crystal	symmetry	case	method	result	expt.
orthorhombic YCuS₂	P2₁2₁2₁, no. 19	-	HSE06	V/N 20.2 Å^3/atom	YCuS2 (Pnma): volume 21.06 Å³/atom (diffraction)
La3Ti2N5I2	P4mm	-	r2SCANh	V/N 19.7 Å^3/atom	-
monoclinic La₂MoN₄	P2₁, no. 4	-	HSE06	calculated minimum direct energy gap 3.02 eV	-
tetragonal Ti₄Mn₄H	P4/mmm, no. 123	-	r²SCAN	V/N 13.0 Å^3/atom	-
rhombohedral KOsI₆	R3̄, no. 148	-	r2SCAN+rVV10	ΔHf -0.33 eV atom⁻¹	-
CoMnSe2	P-4m2	-	r2SCAN+rVV10	calculated minimum direct energy gap 1.06 eV	-
orthorhombic AlHfO₂N	Pnma, no. 62	-	HSE06	V/N 9.8 Å^3/atom	-
tetragonal ThPt₂Ge₂	P4/nmm, no. 129	-	r²SCAN	calculated band gap 0.00 eV	-
tetragonal NiRh₃As₂	P4̄m2, no. 115	-	GGA-PBE	ΔHf -0.36 eV atom⁻¹	-
hexagonal NaSbTe₂	P6₃mc, no. 186	-	a learned potential, on a structure that the potential relaxed and DFT didn't	V_MLIP (MLIP-relaxed geometry, not DFT-relaxed) 30.67 Å^3/atom; MLFF formation energy E_form of the MLFF-optimised structure without DFT re-optimisation -0.500 eV atom⁻¹; ΔE_MLIP vs. competing phases (MLIP-relaxed, not DFT-relaxed) 6 meV per atom	-
tetragonal KAg₂AsO₄	I4̄2m, no. 121	-	GGA-PBE	ΔHf -0.99 eV atom⁻¹	-
OsAsTe	P21/c	-	HSE06	calculated band gap 0.96 eV	-
monoclinic Ba₃Lu₄O₉	C2/m, no. 12	-	HSE06	magnetic moment per atom 0.00 μ_B/atom	-
tetragonal CsK₂CuO₂	I4/mmm, no. 139	-	r²SCAN	calculated band gap 1.84 eV	-
Li2Mn3CuP3	Pmmn	-	r²SCAN	ΔHf -0.63 eV atom⁻¹	-
VMn2B2C	Cmmm	-	GGA-PBE	V/N 8.5 Å^3/atom	-
monoclinic RbCrHfF₇	C2/m, no. 12	-	r2SCAN+U	ΔHf -3.51 eV atom⁻¹	-
orthorhombic Sr₃Co₂O₅Cl₂	Immm, no. 71	-	GGA-PBE	ΔHf -1.98 eV atom⁻¹	-
monoclinic PbGeTeS	P2₁/m, no. 11	-	GGA-PBE	ΔHf -0.30 eV atom⁻¹	-
orthorhombic MnO₂ (manganese(IV) oxide)	Pnma, no. 62	-	r2SCAN+U	modulus of rigidity (G) 99 GPa; elastic modulus 257 GPa	-
trigonal ThTc₂O₆	P3̄1m, no. 162	-	r²SCAN	magnetic moment per atom 0.00 μ_B/atom	-
orthorhombic Cs₂TiTeSe₂	Cmcm, no. 63	-	HSEsol	V/N 35.5 Å^3/atom	-
orthorhombic RbSrCd₄	Imm2, no. 44	-	r²SCAN	magnetic moment per atom 0.00 μ_B/atom	-
monoclinic AlTaP₂N₆	C2/c, no. 15	-	r²SCAN	V/N 10.5 Å^3/atom	-
monoclinic SrCa₂SnS₄	P2/m, no. 10	-	GGA-PBEsol	density ρ 3.59 g/cm3	-
tetragonal TiCrMn	P4₁22, no. 91	-	GGA-PBE	density ρ 6.58 g/cm3; energy relative to competing phases -6 meV per atom; atomisation energy per atom 4.63 eV atom⁻¹; DOS at EF 1.00 per eV per atom	-
rhombohedral MnSnO₃ (manganese metastannate)	R3c, no. 161	start: HSE06	G0W0 from HSE06	HSE06+G0W0 band gap 2.96 eV; smallest same-spin direct gap from G0W0 on top of HSE06 3.07 eV; CBM spin splitting ΔE_CBM (G₀W₀/HSE06) 0.00 eV; VBM spin splitting (G0W0, HSE06 starting point) 0.00 eV	-
LiPdSn2Bi2	F222	-	GGA-PBE	magnetic moment per atom 0.00 μ_B/atom	-
MnV2O7	P63/m	-	r2SCAN+U, at 300 K with vibrations	vibrationally corrected r²SCAN+U equilibrium volume at 300 K 15.27 Å^3/atom	-
Li2YCo3O8	R-3m	-	r²SCAN	ΔHf -1.87 eV atom⁻¹	-
hexagonal Rh₂SF	P6̄m2, no. 187	-	GGA-PBE	V/N 16.0 Å^3/atom	-
orthorhombic Y₂Ni₅Cu₅	Pmmm, no. 47	-	r²SCAN	ΔHf -0.25 eV atom⁻¹	-